First-principles data

[r²SCAN] Sn2Zr3N2 (R-3m): bulk modulus = 139 GPa
[HSE] Rh4TiSc3SbTe3 (P-43m): calculated band gap = 1.2 eV
[r²SCAN] Ti2Ge3Si (Pmma): formation energy = -0.4 eV/atom
[r²SCAN] tetragonal BiOCl (P4/nmm): volume = 19 Å³/atom [experiment: volume = 18.49 Å³/atom (293 K, diffraction)]
[r²SCAN] La23RuO48 (021) (Pm): surface energy = 0.7 J/m2
[r2SCAN+rVV10] Hf12NiBe11HgCs2Te12 (P1): volume = 24 Å³/atom
[DFT-LDA] cubic NiP2 (Pa-3): formation energy = -0.5 eV/atom [experiment: NiP2 (C2/c): formation enthalpy = -129.3 kJ/mol (298 K, relative to white phosphorus)]
[r²SCAN] Ti10C9Sb2 (R-3m): density = 5.34 g/cm³, cohesive energy = 6.63 eV/atom, states at Fermi level = 0.22 per eV per atom
[r²SCAN] Al22Mg7O40 (C2): density = 3.57 g/cm³, energy above competing phases = 25 meV/atom, cohesive energy = 6.21 eV/atom
[HSE] BiTeOF7 (P-1): volume = 20 Å³/atom
[r2SCAN+U] Ni4CaO8 (01-18) (R-3m) (remark: may be polar): surface energy = 0.9 J/m2
[r²SCAN] TaKSiO5 (P-1), spin polarization neglected: formation energy = -2.9 eV/atom
[r²SCAN] SrBa5O6 (131) (C2/m): ionization potential = 3.2 eV
[HSE] MoZnTeO6 (P21212): calculated band gap = 4.1 eV
[r²SCAN] TiZrGeSi3 (100) (C2) (remark: on (100), next to Si, Ti and Zr): barrier to splitting gaseous N2 in r2SCAN = 0.07 eV, energy of N2's fragments side by side in r2SCAN = -1.27 eV
[MS2] LaIn3 (Pm-3m): volume = 26 Å³/atom
[r²SCAN] β-MoB (Cmcm), interstitial H atom: binding energy of one added H atom = -1.29 eV, volume that one added H atom takes up = 2.7 Å³, change of the cell's net moment with one H atom added = 0.00 μB
[HSE] HfGa8In2EuF36 (C2): calculated band gap = 0.0 eV
[HSE] TaLaO4 (C2/c): calculated band gap = 5.7 eV
[r2SCAN+rVV10] Sn2MgSrO6 (R3): formation energy = -2.4 eV/atom
[r2SCAN, with faces that a learned potential relaxed and DFT didn't] AlZr2Ge2Sb (Cmcm): formation energy of a 5 nm particle, from slabs that a learned potential relaxed and DFT didn't = -0.376 eV per atom
[the study of a defect (r2SCAN+rVV10, against HSE06's band edges, with one trapped carrier's self-interaction removed)] KYMgCdSeS3 (R3m), P on S's site: defect's formation energy in mid-gap, under the growth that favours it = 0.90 eV
[HSE] SnHfO4 (P2/c): calculated least direct gap = 5.25 eV
[r2SCAN+rVV10] Co6Hf9Sb10 (P-4): magnetic moment = 0.0 μB/atom